Computed values

r2SCAN run on Au1 Hf1 Pt1 (P4/nmm), (110) surface finished: surface energy = 1.56 J/m2
r2SCAN run on Ta1 W7 (P4/mmm) finished: formation energy = -0.06 eV/atom
r2SCAN+rVV10 run on B2 O6 Pb2 Sr1 (P-3) finished: bulk modulus = 32 GPa
r2SCAN+rVV10, harmonic run on F6 In2 Ti1 (P-3m1) (remark: relaxed again to a volume 13% smaller than its try's) finished: lowest optical phonon at Γ (negative if imaginary) by r2SCAN = -21 cm⁻¹, highest phonon at Γ without the LO shift by r2SCAN = 584 cm⁻¹, lowest phonon among the waves that double the cell (negative if imaginary) by r2SCAN = -10 cm⁻¹, most imaginary phonon (negative, or 0 if there is none) by r2SCAN = -21 cm⁻¹, top of the phonon spectrum by r2SCAN = 631 cm⁻¹
r2SCAN run on Rh4 Sn1 Zn3 (P4/mmm) finished: formation energy = -0.53 eV/atom
r2SCAN+rVV10 run on Hf1 Te4 (P4/mcc) finished: bulk modulus = 33 GPa
HSE06 run on DyAsO4 (I41/amd) (remark: 4f moments left out) finished: magnetic moment = 0.00 μB/atom
strained cells' stresses (r2SCAN+rVV10) run on Br1 Se3 Te2 (P-1) finished: longitudinal modulus, as AMSET was given it = 29 GPa
OFR2 run on Ag3 Sb1 (Pmmn) finished: volume = 18.9 Å³/atom [measured: volume = 19.03 Å³/atom (diffraction)]
r2SCAN run on Li2 Se3 Sn1 (C2/m) finished: calculated band gap = 1.02 eV
r2SCAN with the gap of HSE06, with independent particles run on Cu2 O2 Tl1 (Imma) finished: film's extinction coefficient k at 365 nm = 0.75, film's refractive index n at 365 nm = 3.42
Meep, on r2SCAN run on inverse Heusler Fe2CoAl finished: contrast of the mask's dense lines = 96.9 %, mask's difference in best focus between two pitches = 6.5 nm
r2SCAN+rVV10 run on Ge1 Li2 S4 Sn1 (I-42m) finished: volume = 20.1 Å³/atom
r2SCAN run on Al3 Fe1 Mn2 (C2/m), no spin finished: volume = 12.1 Å³/atom
r2SCAN run on Ga1 Pd3 Sc2 (P-3m1), (0001) surface finished: surface energy = 1.27 J/m2
r2SCAN, with independent particles run on FeCo6Ga5 (Cmmm) finished: film's extinction coefficient k at 365 nm = 1.90, film's refractive index n at 365 nm = 2.18